Q: What does HSE06 hybrid DFT give for NaBaSrO6At in F-43m?
A: The computed E_gap is 2.94 eV.

Task: estimate the TM result for NbSn2S3Se3 in R3 (remark: doubtful: the average over energy may be far from the value at the Fermi level itself, and can even change the other way).
Answer: DOS near E_F (about ±0.2 eV) 0.233 states/eV per atom

Q: What does TPSS give for KO3I in P21/m?
A: The computed direct band gap is 3.130 eV.
In experiments on KO3I (P1), the optical gap is 4.02 eV (single crystal, 298 K, optical absorption edge).

Task: estimate the EAM (force field) result for Fe6Pd5Ni in Immm.
Answer: G_VRH 49.52 GPa, Hill-averaged Young's modulus 135.0 GPa, ν_H 0.363, polycrystalline longitudinal elastic wave velocity v_l 4.853 km/s, isotropic aggregate V_S 2.249 km/s and θ_D from the mean sound velocity 320.1 K

Q: What does r2SCAN meta-GGA give for Lu5BiTe4 in Immm (using the Lu5BiSe4 cell parameters)?
A: The average nearest-neighbour interatomic distance is 2.858 Å and the mean distance d_avg of the 6 nearest atoms from the Te site is 2.864 Å.

Task: estimate the DFT (PBEsol) result for Zr8Zn4InGa3 in Immm ((010) in-plane biaxial strain of -4.5%).
Answer: computed E_gap 0.00 eV

Q: What does PET-OMat-S (machine-learned potential) give for DyCu2Ga2 in I4/mmm?
A: The elastic stiffness constant C44 is 26.75 GPa, the ν_H is 0.367, the polycrystalline longitudinal elastic wave velocity v_l is 3.920 km/s, the isotropic aggregate V_S is 1.795 km/s and the θ_D from the mean sound velocity is 233.0 K.

Q: What does HSE12s give for L10 TiRh (-1.5% [001] uniaxial strain) (remark: doubtful: the average over energy may be far from the value at the Fermi level itself, and can even change the other way)?
A: The DOS near E_F (about ±0.2 eV) is 0.800 states/eV per atom.

Q: What does TM give for FeTiAs in P-62m?
A: The computed E_gap is 0.00 eV.

Q: What does MACE-MPA-0 (machine-learned potential) give for Si4Se5S in C2/m (remark: doubtful: it relaxed to a cell whose proportions differ from the given one's by over 8%)?
A: The G_VRH is 21.21 GPa, the Hill-averaged Young's modulus is 51.87 GPa, the ν_H is 0.223, the polycrystalline longitudinal elastic wave velocity v_l is 3.797 km/s, the isotropic aggregate V_S is 2.268 km/s and the θ_D from the mean sound velocity is 267.9 K.

Task: estimate the DFT (PBEsol) result for Hf2ZrVN4 in Pmmm.
Answer: net spin moment 0.14 μB/atom

Task: estimate the HISS result for rutile NbO2 in P42/mnm.
Answer: volume per atom 11.5 Å³/atom
In the lab, NbO2 (I41/a) shows a volume of 11.68 Å³/atom (diffraction).

Q: What does r2SCAN+D3(BJ) give for Ga2O3 in Pnma (+2.25% [100] uniaxial strain)?
A: The computed E_gap is 2.06 eV.
In the lab, unstrained Ga2O3 (beta, monoclinic, C2/m) shows a band gap of 4.85 eV.

Q: What does DFT-LDA give for Fe8Li3ZnGe4 in I4/mmm?
A: The net spin moment is 0.86 μB/atom.

Q: What does DFT (PBEsol) give for Y2ScAlN4 in C2/m?
A: The G_VRH is 114.7 GPa, the Hill-averaged Young's modulus is 286.0 GPa, the ν_H is 0.247, the polycrystalline longitudinal elastic wave velocity v_l is 8.059 km/s and the isotropic aggregate V_S is 4.670 km/s.

Q: What does DFT (PBEsol) give for Ba3Ag2Sb4 in C2/m?
A: The lowest ω_opt(Γ) (< 0 if imaginary) is 38.11 cm⁻¹.

Task: estimate the r2SCAN meta-GGA result for Mn5CuGe2 in Amm2 (-1% [010] uniaxial strain).
Answer: cell parameter a 4.435 Å, lattice constant b 5.306 Å, lattice constant c 9.439 Å, density ρ 7.229 g/cm3, average nearest-neighbour interatomic distance 2.645 Å and smallest first-neighbour distance of germanium 2.653 Å

Q: What does DFT (PBEsol) give for Ti2ScN in R-3m (using the Ti2GaN cell parameters)?
A: The bulk modulus B_0 is 183 GPa.

Q: What does EAM (force field) give for Fe2Pt3Ni7 in C2/m?
A: The lowest ω_opt(Γ) (< 0 if imaginary) is 72.93 cm⁻¹.

Task: estimate the HSE06 hybrid DFT result for Sn2Ge3Te5 in R-3m.
Answer: computed E_gap 0.23 eV

Task: estimate the HSE06 hybrid DFT result for BaSr4Ca in Amm2.
Answer: DOS near E_F (about ±0.2 eV) 1.076 states/eV per atom

Task: estimate the r2SCAN meta-GGA result for Sr2Co4CuSb3 in P-4m2.
Answer: heat of formation -0.21 eV atom⁻¹

Task: estimate the WC result for Hg2MnPN4 in Fmm2.
Answer: largest single-site spin moment (m_max) 3.568 μB

Task: estimate the PET-MAD-S 1.6+D3(BJ) (machine-learned potential) result for C9H5N in P-1 (pressurized to 1.5 GPa).
Answer: lowest ω_opt(Γ) (< 0 if imaginary) 45.48 cm⁻¹